Computed values

Calculations on ZrCuIn in P63mc with WC yield a volume per atom of 18.6 Å^3/atom.
With r2SCAN+D3(BJ), we obtain for ZrSc$_{2}$N$_{2}$ in R$\bar{3}$m, rhombohedral a lowest optical phonon frequency at Γ (imaginary shown as negative) of 155.4 cm-1.
Calculations on rock-salt ZrN in Fm-3m (+2.4% uniaxial strain along [001]) with r2SCAN yield a resistivity ρ at 300 K of 15.9 μΩ·cm. Experimentally, unstrained ZrN (fcc, Fm-3m) has a resistivity of 21 μΩ cm.
With r2SCAN, we obtain for BaCuGe in P-6m2 a volume per atom of 26.0 Å^3/atom.
Calculations on ScY$_{2}$Mg in P4/mmm, tetragonal with HSE06 (remark: without LO-TO splitting) yield a highest-frequency Γ mode without LO–TO splitting of 211 cm-1.
Calculations on EuGe$_{2}$ in I4/mmm, tetragonal with PBEsol yield a formation energy of -0.35 eV per atom.
Calculations on Au$_{2}$Y in I4/mmm, tetragonal with PET-OMAD-S (machine-learned potential) (remark: without LO-TO splitting) yield a highest-frequency Γ mode without LO–TO splitting of 174 cm-1.
With HSE06, we obtain for Y3GaO6 in Cmc21 (at 12 GPa) a calculated smallest valence-to-conduction band gap at the same k-point of 5.897 eV. When Y3GaO6 (Cmc21) at ambient pressure is measured, the band gap is 5.49 eV (powder, UV-visible absorption).
Calculations on Mg$_{2}$Si in Fm$\bar{3}$m, cubic ((111) biaxial strain, ε = +1%) with SevenNet-0 (machine-learned potential) yield an E(ε) − E(0) of 1.090 meV atom⁻¹ and an avg. in-plane stress (+ = tension) of 0.820 GPa.
Calculations on Cu$_{2}$Mg$_{2}$Ca$_{3}$P$_{4}$ in P$\bar{3}$m1, trigonal with PBEsol yield a volume per atom of 19.2 Å^3/atom.
With r2SCAN, we obtain for Zr2Ta2Pt in I4/mmm an electronic density of states near the Fermi level (within about 0.2 eV) of 0.892 states/eV per atom, a Drude ħω_p (rms average over x, y and z) of 4.871 eV, an unscreened plasma energy in the basal plane of 5.238 eV, a c-axis unscreened plasma energy of 4.037 eV, an orientationally averaged ρλ figure of merit of 9.552 10⁻¹⁶ Ω m² and a basal-plane resistivity scaling figure of merit (ρ$_{0λ}$) of 8.295 10⁻¹⁶ Ω m².
Calculations on Ba2CaMgN8 in C2 with r2SCAN yield an electronic density of states near the Fermi level (within about 0.4 eV) of 0.499 states/eV per atom and a max. Γ phonon freq. (computed cell) of 1607 cm-1.